Simulation summary

VW in P21/m / HSE06 hybrid DFT / volume: 14.4 Å^3/atom
NaLuO2 in R3m, No. 160 / DFT (PBEsol) / volume: 13.4 Å^3/atom
Sm2Ag2ZnHgGa4 in C222 / PET-OMat-S (machine-learned potential) / volume: 20.5 Å^3/atom
lanthanum tungsten nitride in Pmc21, No. 26 / BEEF-vdW / volume: 13.4 Å^3/atom
Nb4MoN5 in Amm2, No. 38 / DFT (PBEsol) / volume: 10.5 Å^3/atom
galena (lead sulfide), -0.5% uniaxial strain along [110] / r2SCAN+SOC / volume: 26.3 Å^3/atom; vs experiment: unstrained PbS (Fm-3m): volume = 25.86 Å³/atom (120 K, diffraction)
KRbSrCd2S4 in Cm / PET-OMat-S+D3(BJ) (machine-learned potential) / volume: 27.5 Å^3/atom
Nb3CrC4 in Pm-3m, No. 221 / PET-OMat-S (machine-learned potential) / volume: 11.0 Å^3/atom